Computed values

| Crystal | Space group | Case | Theory | Remark | Result | experiment |
|---|---|---|---|---|---|---|
| Heusler MnFe2Al | Fm-3m | Zn_Fe center, on 1 of 16 sublattice sites | r²SCAN | not the ground state | density of states within about 0.4 eV of the Fermi level 0.913 states/eV per atom; spin polarisation near the Fermi level -42.75 %; net spin moment of the cell 57.99 μB; largest spin moment on one atom 2.770 μB | - |
| MnCoFe3Ni3 | P-4m2 | - | PBE | - | net moment 1.77 μB/atom | - |
| ordered Na0.5Li0.5Sc2AuO4 | P-1 | - | PBE | doubtful | hole mass (harmonic mean over directions) 0.679 m_e | - |
| ordered Si0.75Ge0.25O2 | P3 | - | MACE-MPA-0 (machine-learned potential) | doubtful: the cell and its end members may not have kept one structure | energy of mixing from SiO2 and GeO2 in the P6322 structure 4.475 meV/atom | - |
| MgZnO2 | R-3m | (11-20) surface, 7.5 Å film | PBEsol | - | ionization energy 4.71 eV | - |
| W4SSe7 | P3m1 | neutral Se vacancy (site 2 of 7), 36-atom cell | GFN1-xTB (tight binding) | doubtful | calculated widest gap near the Fermi level 0.549 eV | - |
| monoclinic ZnWO4 | - | - | PBEsol | - | calculated widest gap near the Fermi level 2.829 eV; calculated gap between filled and empty levels 2.829 eV | - |
| ordered Hf0.5Zr0.5O2 | Pc | O_i⁰ center, supercell size: 24 atoms | PBE | - | largest shift of a host atom 0.772 Å | - |
| zinc-blende Si0.5Ge0.5(1 1 0) | - | H-passivated thin film, t = 5.9 Å | PBEsol | - | electron affinity 3.23 eV | - |
| PdNiSi2(0 1 0) | Pmc21 | film thickness 11.7 Å | PBEsol | - | work function 4.37 eV | - |
| In9Ga3Se6TeS5 | P31m | - | PBE+D3(BJ) | - | energy of formation -0.50 eV/atom | - |
| theta-Al2O3 | C2/m | F_O center (site 2 of 3), 5.56% F-doped | PBEsol | - | lattice constant a 12.03 Å; lattice constant b 2.894 Å; lattice constant c 5.674 Å; mean distance from the doped site to its 3 nearest neighbours 1.938 Å; change in volume per atom 1.498 % | - |
| ordered Mg0.5Zn0.5Se | P63mc | Sb_Mg center, 25% Sb-doped | AM05 | doubtful | net spin moment of the cell 0.469 μB; largest spin moment on one atom 0.102 μB | - |
| Fe2Ni3 | - | slab model of the (100) surface, parent-cubic {211} orientation, thickness of about 7 Å, with replacement of the outermost iron by platinum | PBEsol | - | work function 5.25 eV | - |
| Cd3Se2Te | P3m1 | - | PBE | - | calculated gap between filled and empty levels 0.089 eV | - |
| alpha-SnSe | Pnma | sheet, 3 layers | rev-vdW-DF2 | - | calculated smallest direct gap 0.927 eV | bulk SnSe (orthorhombic layered, Pnma): smallest direct gap 1.06 eV (single crystal, 300 K, spectroscopic ellipsometry) |
| Hf5CN4 | I4/m | H_i⁰ center, relative to the pure elements, supercell of 30 atoms | PW91 | doubtful: it includes the strain energy of another functional's geometry | defect formation energy 1.46 eV | - |
| brookite TiO2(0 1 0) | - | film thickness 13.9 Å | PBE | - | electron affinity 5.49 eV | TiO2 (phase not stated): electron affinity 4.1 eV |
| γ-CuBr(1 1 0) | - | film thickness 11.8 Å | PBEsol | doubtful: the cells may differ in a second way, such as a distortion that only some of them made, so their differences needn't come from the stated change | ionization energy 5.28 eV | - |
| ordered Ge1.5Si1.5N4 | C2 | V_Ge⁰ center (site 2 of 2), supercell size: 28 atoms | PBEsol | - | mean outward shift of the defect site's first shell of neighbours -0.017 Å; largest shift of a host atom 0.096 Å | - |
| In2AsBi | P4mm | two-dimensional (2D) nanosheet, layer count 1 | r²SCAN+D3(BJ) | - | mean distance to the nearest neighbour 2.841 Å; height between the outermost atoms 3.626 Å; lattice constant a 4.509 Å | - |
| ordered Ge0.4Si0.6 | P-1 | As_Ge center (next to 2 Ge and 2 Si), on 1 of 16 sublattice sites | LDA | doubtful: it includes the strain energy of another functional's geometry | substitution energy 0.47 eV | - |
| Ba2Mg | I4/mcm | - | PBEsol | - | density of states within about 0.4 eV of the Fermi level 1.489 states/eV per atom | - |
| cubic SrSnO3 | Pm-3m | - | PBEsol | - | shear modulus (Hill average) 95.31 GPa; Young's modulus (Hill average) 238.2 GPa; elastic constant C11 310.4 GPa; elastic constant C12 82.72 GPa; elastic constant C44 84.63 GPa; Poisson's ratio (Hill average) 0.250 | - |
| MgO(1 1 0) | - | film thickness 8.8 Å | PW91 | - | surface energy 2.16 J/m2 | MgO (Fm-3m): mean surface energy 1 J/m² (298 K, in vacuum or inert gas) |
| NbIrSi | Pnma | (100) surface, 9.6 Å film | PBEsol | - | work function 4.87 eV | - |
| cuprostibite (Cu2Sb) | - | - | PBE | - | volume 16.7 Å³/atom | volume 16.28 Å³/atom (diffraction) |
| CsCd4P3(11-20) | R-3m | film thickness 10.9 Å | r²SCAN+D3(BJ)-ATM | - | ionization energy 4.10 eV | - |
| Sc2PBr2Cl | Pmmm | - | PET-MAD-S 1.6 (machine-learned potential) | - | energy of formation -1.68 eV/atom | - |
| zinc-blende CdO | - | V_Cd⁰ center, supercell size: 32 atoms | PBE | - | net spin moment of the cell 1.997 μB; largest spin moment on one atom 0.251 μB | - |
| Al2Ir | P4/mmm | Ni_Ir center, on 1 of 8 sublattice sites | PBEsol | doubtful: it includes the strain energy of another functional's geometry | substitution energy 0.79 eV | - |
| C54 TiSi2 | Fddd | (001) surface, 4.3 Å film | WC | - | calculated band gap 0.00 eV | bulk TiSi2 (Fddd): band gap 0 eV (a metal, no gap) |